DFT results

formula; space group; system; functional; remark; result; experiment
Hf3ZrO8; P-4m2; -; GGA-PBEsol; -; cell volume per atom 10.9 Å^3/atom; -
Mn2Ti3AlS8; R-3m; -; HISS; -; cell volume per atom 19.7 Å^3/atom; -
Cu3AsCl3; Pm; -; HSE; -; average DOS within approximately ±0.2 eV of the Fermi level 0.069 states/eV per atom; -
Zr8Cu4Zn3Hg; Immm; -; GGA-PBEsol; -; cell volume per atom 17.6 Å^3/atom; -
CoNiCuAl2; P3m1; at 6 GPa; r²SCAN; -; average DOS within approximately ±0.2 eV of the Fermi level 0.520 states/eV per atom; -
Pb5GeO8; P-1; ε_biax = -2% in the (001) plane; r2SCAN+rVV10; -; calculated E_g^dir 2.850 eV; -
BiBr2I; C2/m; -; MACE-MPA-0+D3(BJ) (machine-learned potential); -; lowest zone-centre optic mode frequency (negative when imaginary) 29.00 cm⁻¹; -
Zn2CdSe3; Cmc21; -; SevenNet-0+D3(BJ) (machine-learned potential); -; formation energy from the elements -0.64 eV/atom; -
Mg2Y3Ga; P-3m1; -; r²SCAN; -; "crystal density 4.167 g/cm3; average nearest-neighbor distance 3.175 Å; lattice parameter a 5.244 Å; cell length c 6.444 Å; average of the 8 shortest interatomic distances from the Ga site 3.193 Å"; -
Tl2SnF2Cl4; C2/m; +2% biaxial (001) strain at constant perpendicular cell length; r2SCAN+rVV10; -; "average nearest-neighbor distance 2.397 Å; shortest Tl–neighbor distance in the first coordination shell 2.914 Å; maximum distance from Tl to its first-shell neighbors 2.914 Å"; -
Ti3Ga3Al2; Pmmm; -; r²SCAN; -; bulk modulus B_0 118 GPa; -
MoAu8; I4/mmm; -; MACE-MPA-0 (machine-learned potential); doubtful: it relaxed to a cell whose proportions differ from the given one's by over 8%; bulk modulus B_0 137 GPa; -
rock-salt YSe; Fm-3m; -; SevenNet-l3i5 (machine-learned potential); -; cell volume per atom 24.2 Å^3/atom; volume = 23.76 Å³/atom (diffraction)
V5Pb; Cmmm; -; GGA-PBEsol; -; θ_D from the mean sound velocity 390.6 K; -
Sn4SiGe3; Pmm2; -; DFT-LDA; -; average DOS within approximately ±0.2 eV of the Fermi level 0.113 states/eV per atom; -
RhNiCu3Al5; P4mm; ε_biax = +2% in the (100) plane; HSEsol; -; cell volume per atom 12.8 Å^3/atom; -